| compound | space group | system | functional | remark | result | measured |
|---|---|---|---|---|---|---|
| CoCu | P4/mmm, no. 123 | - | DFT (PBE) | - | ρ 8.853 g cm⁻³; nearest-neighbor distance averaged over all atoms 2.463 Å; mean bond length at the Cu site for 12-fold coordination 2.536 Å; mean bond length at the Co site for 12-fold coordination 2.536 Å | - |
| stolzite (lead tungstate) | - | (001) surface plane, 6.0-Å-thick slab | DFT (PBEsol) | - | electron affinity (EA) 3.5 eV | - |
| Sn2SSe3 | P21/m | sheet, 3 layers | PBE0@PBE | - | calculated minimum vertical band gap 2.228 eV | - |
| Cu2CdTiS4 | I-42m, no. 121 | - | DFT (PBEsol) | - | lattice parameter a 5.437 Å; c 10.55 Å | - |
| TiCrC2 | R-3m, no. 166 | Ti_Cr^0 defect, 28-site supercell, all Δμ = 0 relative to the elemental phases | DFT-LDA | doubtful: it includes the strain energy of another functional's geometry | defect formation energy -2.0 eV | - |
| Ti2Ag | I4/mmm, no. 139 | (110) surface plane, 8.1-Å-thick slab | DFT (PBE) | - | WF 3.9 eV | - |
| tetragonal SiS2 | I-42d | (110) surface, 13.3 Å film | DFT (PBE) | - | VBM depth below vacuum 6.7 eV | - |
| LiBi4Sb4InTe14 | P2/m, no. 10 | - | PBE+D3(BJ) | - | calculated band-gap energy 0.0 eV | - |
| hexagonal gallium nitride | - | V_Ga^0 defect, 36 atoms per supercell | DFT-LDA | doubtful: the moment doesn't fit the electron count, so bands are partly filled on this k-mesh | calculated widest DOS gap near the Fermi level E_F 1.609 eV; calculated occupied-unoccupied gap 0.000 eV | undoped GaN (P63mc): band gap = 3.36 eV (300 K, direct) |
| scandium aluminate | R3c, no. 161 | H_i^0 defect, 70 atoms per supercell | r2SCAN meta-GGA | - | calculated widest DOS gap near the Fermi level E_F 5.280 eV; calculated occupied-unoccupied gap 0.000 eV | - |
| Li4Ag2InBi | R3m, no. 160 | - | DFT (PBEsol) | - | DOS near E_F (about ±0.4 eV) 0.258 states/eV per atom | - |
| γ''-iron mononitride | - | - | RPBE | - | DOS near E_F (about ±0.2 eV) 0.620 states/eV per atom; average electron speed at the Fermi level 3.776 10⁵ m/s | - |
| HfMoZrTi2N5 | Cm, no. 8 | - | r2SCAN meta-GGA | - | V/N 11 Å^3/atom | - |
| IrCuAl2 | Pmmm | under -3% of biaxial strain in the (100) plane | DFT (PBE) | - | lattice parameter a 2.907 Å; b 3.158 Å; c 5.851 Å | - |
| Sb2Se2Te | R3m, no. 160 | nanosheet, 1 ML | rev-vdW-DF2 | doubtful | electron affinity (EA) 5.0 eV | - |
| CaMg2Bi2 | P-3m1, no. 164 | - | DFT (PBEsol) | - | lattice parameter a 4.735 Å; c 7.592 Å; ρ 5.707 g cm⁻³; nearest-neighbor distance averaged over all atoms 2.988 Å; shortest interatomic distance 2.916 Å | a = 4.733, c = 7.678 Å (CaAl2Si2 type, trigonal, 300 K, neutron powder diffraction), density = 5.8 g/cm³ (Al2CaSi2 type, direct density measurement) |
| Cd2V2O7 | C2/m | (110) surface, 11.1 Å film | DFT (PBE) | - | nearest-neighbor distance averaged over all atoms 1.817 Å; extent of the slab's atomic coordinates along the surface normal 10.08 Å; shortest interatomic distance 1.702 Å | - |
| Sn2GeSeTe2 | P3m1 | - | PET-OMat-S (machine-learned potential) | - | G_H 16.08 GPa; modulus of elasticity (Hill average) 40.67 GPa; elastic tensor component C11 62.40 GPa; elastic tensor component C12 18.68 GPa; elastic tensor component C13 19.89 GPa; elastic tensor component C33 31.37 GPa | - |
| distrontium germanide | Pnma, no. 62 | (010) surface plane, 5.1-Å-thick slab | DFT (PBEsol) | - | WF 2.2 eV | - |
| Ta2NbCN2 | Amm2, no. 38 | (010) surface plane, 13.8-Å-thick slab | DFT (PBE) | - | surface energy γ 3.1 J/m² | - |
| lead tin fluoride | C2221, no. 20 | In_Sn defect, site fraction 1/4 | DFT (PBEsol) | - | lattice parameter a 7.173 Å; b 7.281 Å; c 7.985 Å; mean dopant-site bond length (CN = 4) 2.176 Å; change in average atomic volume -0.972 % | - |
| LaRhGe3 | I4mm, no. 107 | (100) surface plane, 6.6-Å-thick slab | r2SCAN+rVV10 | - | WF 4.0 eV | - |
| SrTe2 | Pa-3, no. 205 | (001) surface plane, 11.9-Å-thick slab | DFT (PBE) | - | VBM depth below vacuum 4.9 eV | - |
| KLiAu2S2 | Amm2, no. 38 | - | DFT (PBE) | - | V/N 27 Å^3/atom | - |
| ordered MoS0.25Se1.75 | Pm, no. 6 | Cl_Se defect (site 5 of 7), site fraction 1/14 | rev-vdW-DF2 | - | lattice parameter a 5.671 Å; b 3.280 Å; c 12.90 Å; mean dopant-site bond length (CN = 3) 2.527 Å; change in average atomic volume -0.884 % | - |
| Mo3InTe3 | P63/m, no. 176 | - | r2SCAN meta-GGA | - | formation energy from the elements -0.3 eV/atom | - |
| strontium | Im-3m, no. 229 | (110) surface plane, 6.6-Å-thick slab | PW91 | - | WF 2.6 eV | Sr (Fm-3m): work function = 2.7 eV (approximate value, photoelectric) |
| Al3GaP4 | P-43m | neutral P vacancy, 32-atom cell | DFT (PBEsol) | doubtful | net spin magnetisation per cell 0.000 μB; largest local spin magnetic moment μ_spin 0.000 μB | - |
| NbVO5 | Cm, no. 8 | (010) surface plane, 9.2-Å-thick slab | r2SCAN+D3(BJ)-ATM | - | surface energy γ 0.8 J/m² | - |
| InSbSeTe2 | R3m, no. 160 | nanosheet, 1 ML | PBE+D3(BJ) | doubtful | electron affinity (EA) 4.9 eV | - |
| ordered GaTe0.5Se0.5 | P-3m1, no. 164 | nanosheet, 3L | PBE+D3(BJ) | doubtful | electron affinity (EA) 4.0 eV | - |
| r-boron nitride | R3m, no. 160 | nanosheet, 1 ML | HSE06 hybrid DFT | - | calculated band-gap energy 5.6 eV | BN (R3m): optical gap = 6.15 eV (film, 1 layer, 4 K, deep-UV reflectance contrast) |